Crystal	Space group	Case	Theory	Remark	Mean atomic volume [Å^3/atom]	observed
CeRu2BP	No. 63	-	PBEsol	-	15.0	-
Zn4STe3	No. 160	-	rMS-RPBEl	-	26.8	-
HfSiC2	No. 25	-	r2SCAN+rVV10	-	12.4	-
SnSi5Ge6	No. 21	-	vdW-DF3-opt2	-	22.5	-
ZrP2O6H2	No. 164	-0.8% (0001) biaxial strain	rev-vdW-DF2	-	12.6	unstrained ZrP2O6H2 (P-3m1): volume 12.89 Å³/atom (diffraction)
NbAu2	No. 191	+1% (0001) biaxial strain	rMS-RPBEl	-	17.2	unstrained NbAu2 (P6/mmm): volume 16.89 Å³/atom (diffraction)
MoRu6	C2/m	-	GFN1-xTB (tight binding)	-	14.9	-
WMoRu5Ir	Amm2	-	PBEsol	-	13.9	-
ZrNbSe4	P2/m	-3% uniaxial strain along [001]	rev-vdW-DF2	-	22.7	-
ScRuZn5	P4/mmm	-	HSE06	-	17.1	-
Co3CuNi4	No. 8	-	EAM (force field)	-	11.1	-
Ru6CuRhAl16	No. 12	+3% (001) biaxial strain	PET-OMAD-S (machine-learned potential)	-	14.1	-
AgPd2Zn	Fm-3m	-	HSEsol	-	14.7	-
strontium trisulfide	No. 113	-	B1WC	-	21.4	-
Heusler FeCo2In	Fm-3m	-	HSE06	-	14.3	volume 11.67 Å³/atom (diffraction)
Ta2ReS2Se4	P3m1	-	rev-vdW-DF2	-	21.3	-
Ag3AuIn8	Ibam	-	PET-MAD-S 1.6 (machine-learned potential)	-	22.5	-
SrTaH7	No. 11	at 12 gigapascals	PBEsol	-	7.9	-
Co8Pd3	C2/m	-	EAM (force field)	-	12.4	-
B3AlN3As	No. 25	-	PBEsol	-	9.9	-
Y4CNS2	P2/m	-0.8% biaxial strain in the (001) plane	PET-MAD-S 1.6 (machine-learned potential)	-	18.2	-
C15 LaOs2	Fd-3m	-	PBEsol	-	18.7	volume 19.29 Å³/atom (diffraction)
In3AlP3As	No. 6	-	PBEsol	-	24.7	-
Hf5Ru3	No. 123	-	PBEsol	-	17.6	-
SrCaSb	No. 139	-	PBEsol	-	33.4	-
ScCrFe2C	No. 123	-	PBEsol	doubtful	11.3	-
TaNbNi4	No. 164	-	PBEsol	-	12.5	-
HfTi2Mo2N5	No. 166	-	PET-OMat-S (machine-learned potential)	-	10.2	-
cubic trisilicon tetranitride	-	+0.8% axial strain in the [110] direction	GFN1-xTB (tight binding)	-	9.1	unstrained Si3N4 (P63/m): volume 10.39 Å³/atom (150 K, diffraction)
LuAu2	P6/mmm	-	WC	-	20.2	-
MgHgSn2Sb4	I-4	-	PET-OMAD-S (machine-learned potential)	-	34.2	-
Sn2Zn5S7	No. 160	-	PET-OMAD-S (machine-learned potential)	-	22.0	-